| formula | space group | system | method | remark | result | observed |
|---|---|---|---|---|---|---|
| PtPdSe4 | C2/m | -1.5% biaxial strain in the (100) plane | rVV10 | - | N(E) within ~0.2 eV of EF 0.372 states/eV per atom; strain energy 4.424 meV per atom; mean in-plane stress (negative in compression) -2.204 GPa | - |
| Cd3ZnS4 | R3m | - | HSE06 | - | calculated energy gap 2.24 eV | - |
| PtSn2S3Se3 | P3m1, #156 | at 2 GPa | sX-LDA | - | calculated energy gap 0.22 eV | - |
| NbSn2S6 | R-3 | - | rVV10 | - | E_form -0.67 eV per atom | - |
| tellurium trioxide | R-3c, #167 | -1.2% biaxial strain in the (0001) plane | HLE17 | - | calculated energy gap 1.58 eV | unstrained TeO3 (VF3-type rhombohedral (phase I, beta-TeO3), R-3c): band gap 3.25 eV (powder) |
| tantalum phosphide | I4_1md, #109 | +0.8% biaxial strain in the (001) plane | vdW-DF2 | - | cell volume per atom 17.1 A^3/atom | - |
| VHfBr6 | P-31m, #162 | - | HSE06+D3(BJ) | - | compression modulus 16 GPa | - |
| TlLi5O4 | P2/m, #10 | - | r2SCAN | - | E_form -1.75 eV per atom | - |
| Sn2RbCsO3 | R-3m, #166 | at 6 GPa | r2SCAN | without LO-TO splitting | top zone-centre optical mode 748 cm^-1 | - |
| YScCu | P4/nmm | - | HSE06 | - | E_form -0.16 eV per atom | - |
| Ni6Zr2HfSc3 | C2/m, #12 | - | vdW-DF3-opt1 | - | N(E) within ~0.4 eV of EF 0.887 states/eV per atom | - |
| GaZnCuTi | Pmmm, #47 | - | PET-OMat-S (machine-learned potential) | - | compression modulus 113 GPa | - |
| cubic perovskite strontium metasilicate | - | - | LDA | - | lowest optical phonon frequency at Γ (imaginary shown as negative) 253.5 cm^-1 | - |
| CsCl-type RhIn | Pm-3m | - | SCAN | doubtful: the average over energy may be far from the value at the Fermi level itself, and can even change the other way | N(E) within ~0.2 eV of EF 0.585 states/eV per atom | - |
| C15 Cr2Ti | - | - | PET-OMat-S (machine-learned potential) | without LO-TO splitting | top zone-centre optical mode 413 cm^-1 | - |
| AlGa2PSb2 | Imm2, #44 | - | DD-RSH-CAM | - | calculated energy gap 1.19 eV | - |
| lithium orthotantalate | C2/m, #12 | +2% biaxial strain in the (001) plane | PBEsol | - | mean high-frequency relative permittivity 3.978; static refractive index n(0) averaged over directions 1.994 | - |
| yttrium orthoferrite | R-3c, #167 | - | r2SCAN | - | magnetization M 1.00 μ_B/atom | - |
| NiCo5Sc2B4 | Cmmm, #65 | - | HSE06 | - | calculated energy gap 0.00 eV | - |
| Y3AuZn2 | P-3m1 | - | HSE06 | - | calculated energy gap 0.00 eV | - |
| CuSbS | Pnma, #62 | - | HISS | - | calculated Eg^dir 1.227 eV; hole effective mass mh* harmonically averaged over directions 0.324 mₑ | - |
| Ba3Sb2O8 | R-3m, #166 | -2.4% biaxial strain in the (0001) plane | r2SCAN | without LO-TO splitting | top zone-centre optical mode 774 cm^-1 | - |
| marcasite-type ruthenium dinitride | - | - | MACE-MPA-0 (machine-learned potential) | - | cell volume per atom 9.4 A^3/atom | - |
| gallium vanadate | C2/m, #12 | - | PET-MAD-S 1.6 (machine-learned potential) | - | compression modulus 151 GPa | - |
| SnHfO4 | I-4m2, #119 | -0.8% biaxial strain in the (110) plane | PBEsol | without LO-TO splitting | top zone-centre optical mode 713 cm^-1 | - |
| Na2Cs2OI2 | I4/mmm, #139 | - | r2SCAN | doubtful | hole effective mass mh* harmonically averaged over directions 2.397 mₑ | - |
| Sc6NiRu2Ir3 | C2/m | - | r2SCAN+rVV10 | - | N(E) within ~0.4 eV of EF 0.321 states/eV per atom; ΔH_mix relative to Sc2RuIr (P4/mmm) and Sc2NiIr (P4/mmm) -22.78 meV per atom | - |
| Sn3GeSi6 | R3m, #160 | +2.25% shear strain between [0001] and [11-20] | GFN1-xTB (tight binding) | - | strain energy 0.935 meV per atom; tangential stress 0.538 GPa | - |
| Al2SbAs | P-4m2, #115 | 1 + 1 superlattice | PET-OMat-S (machine-learned potential) | - | cell volume per atom 26.8 A^3/atom | - |
| AlIrBe4 | F-43m, #216 | - | r2SCAN | - | E_form -0.64 eV per atom | - |
| Sn2GeSi5 | Cmm2, #35 | - | LDA | doubtful: the gap is so narrow that the bands may be inverted | hole effective mass mh* harmonically averaged over directions 0.173 mₑ | - |
| ZnNb4C2P | P-6m2, #187 | - | PBEsol | without LO-TO splitting | top zone-centre optical mode 638 cm^-1 | - |